EuCrGeO5 (Pbam): calculated and measured properties

Volume: calculated: r²SCAN+U 11.39 Å³/atom | expt.: 11.27 Å³/atom (diffraction)